Simulation summary

At the r²SCAN level, Hf2Zn in I4/mmm shows a formation energy of -0.20 eV/atom. At the r²SCAN level, As2TeSe2 in P21/c shows a formation energy of -0.10 eV/atom. At the r²SCAN level, MgRh6Ge3P in P-6m2 shows a formation energy of -0.64 eV/atom. Experiment gives Na2C2O4 (P21/c) a formation enthalpy of -1323 kJ/mol (powder, 298.15 K, solution calorimetry). According to r²SCAN, natroxalate (sodium ethanedioate) has a formation energy of -1.65 eV/atom. According to HSE06+D3, ordered CuGaTe1.5S0.5 in C2 has a formation energy of -0.41 eV/atom. At the r²SCAN level, monoclinic GaAlO3 in C2/m shows a formation energy of -2.70 eV/atom. According to r²SCAN, the aluminum tin oxide Al2SnO5 in Cmcm has a formation energy of -2.67 eV/atom. In the lab, HIO3 (P212121) shows a formation enthalpy of -56.77 kcal/mol (298 K). At the r²SCAN+rVV10 level, hydrogen iodate (HIO3) in P212121 shows a formation energy of -0.53 eV/atom. At the r²SCAN+rVV10 level, chalcopyrite copper aluminium ditelluride shows a formation energy of -0.40 eV/atom. At the r²SCAN+rVV10 level, Ag2GaBSe4 in P1 shows a formation energy of -0.32 eV/atom. At the r²SCAN level, the Mn-Fe-Sn compound Mn2FeSn3 in Cmmm shows a formation energy of -0.02 eV/atom. At the r²SCAN level, the La-Ni-Rh compound La4NiRh3 in Pmm2 shows a formation energy of -0.66 eV/atom. According to r²SCAN, the Ba-Pa-Bi compound Ba2PaBi3 in Fddd has a formation energy of -0.89 eV/atom. According to r²SCAN, thallium antimony ditelluride (TlSbTe2) in R-3m has a formation energy of -0.25 eV/atom. According to r²SCAN, the Mn-Zn-Ga compound Mn2ZnGa in I4/mmm has a formation energy of -0.17 eV/atom. At the r²SCAN level, SrZnSn2 in Cmcm shows a formation energy of -0.45 eV/atom. At the r²SCAN level, Y(CO3)2 in I-42d shows a formation energy of -1.99 eV/atom. At the r²SCAN+rVV10 level, the cesium bismuth oxide Cs2Bi2O5 in Imma shows a formation energy of -1.33 eV/atom. According to r²SCAN, HfFeGe in P-62m has a formation energy of -0.55 eV/atom. According to r²SCAN+D4, C2H6S2 in P21/c has a formation energy of -0.14 eV/atom. At the r²SCAN level, Ag2CdSnTe3S in Cm shows a formation energy of -0.30 eV/atom. According to r²SCAN, antiperovskite Mn3ZnN in Pm-3m has a formation energy of -0.36 eV/atom. At the r²SCAN level, full-Heusler SnNbNi2 shows a formation energy of -0.20 eV/atom. When Te (amorphous) is measured, the formation enthalpy is 0.117 eV/atom (298 K). According to r²SCAN, Te in P3121 has a formation energy of 0.00 eV/atom. At the r²SCAN level, the silver lead fluoride AgPbF6 in P-1 shows a formation energy of -1.78 eV/atom. At the r²SCAN level, Ca7Hf(BO3)6 in R-3 shows a formation energy of -3.15 eV/atom. At the r²SCAN level, dysprosium monophosphide (DyP) in Fm-3m shows a formation energy of -1.88 eV/atom. According to r²SCAN, Zr3In in Pm-3m has a formation energy of -0.30 eV/atom. According to r²SCAN+rVV10, the Li-In-Bi compound Li2InBi in Fm-3m has a formation energy of -0.39 eV/atom. According to r²SCAN, CuZn2InSe4 in I-42m has a formation energy of -0.70 eV/atom. At the r²SCAN level, the yttrium titanium nitride Y5Ti3N8 in R-3m shows a formation energy of -1.81 eV/atom. According to r²SCAN, the Ba-Pd-Au compound Ba6Pd3Au in P21/m has a formation energy of -0.52 eV/atom.